Computed values

1. SnSi3Ge4 [Pm]: HSE computed electronic band gap 0.5 eV
2. rhombohedral rhenium hexachloride [R3̄]: WC computed electronic band gap 0.0 eV
3. ordered Cd₀.₅Mg₀.₅Br₂, free-standing 2D crystal: GGA-PBE computed electronic band gap 3.4 eV
4. orthorhombic TiNiAl [Amm2], +3% strain applied along the [010] axis: GGA-PBE computed electronic band gap 0.0 eV
5. Mg6SSe5 [P3m1]: HSE06+D3(BJ) computed electronic band gap 3.6 eV
6. Ti3Hf2C2N3 [Cm], -4.5% biaxial strain in the (010) plane, other dimensions held: GGA-PBEsol computed electronic band gap 0.0 eV
7. monoclinic ordered GaP₀.₂As₀.₈ [Cm], cell parameters taken from In₅PAs₄: HSE03 computed electronic band gap 0.0 eV [expt.: GaP0.2As0.8 (alloy, F-43m): band gap 1.67 eV (polycrystal, 1e+17 carriers per cm³, 300 K, direct, electroreflectance)]
8. quartz-type gallium orthophosphate, (0001)-plane biaxial strain: -2.4%: GGA-PBE computed electronic band gap 4.5 eV [expt.: unstrained GaPO4 (P3121): band gap 7.1 eV]
9. BaSrTi2O6 [P4/mmm], +6.75% shear strain between [110] and [001]: GGA-PBEsol computed electronic band gap 1.5 eV [expt.: BaSrTi2O6 (alloy, Pm-3m): band gap 3.46 eV (film, optical absorption edge)]
10. orthorhombic ordered Zr₀.₇₅Hf₀.₂₅O₂ [Pmm2], +3% strain applied along the [001] axis: rSCAN computed electronic band gap 4.8 eV
11. trigonal ordered Cs₀.₅Rb₀.₅Cl [P3̄m1], (0001)-plane biaxial strain: +1%: GGA-PBEsol computed electronic band gap 4.9 eV
12. orthorhombic Rb₂TaNbO₆ [Pmm2]: GW (G0W0@PBE) computed electronic band gap 3.7 eV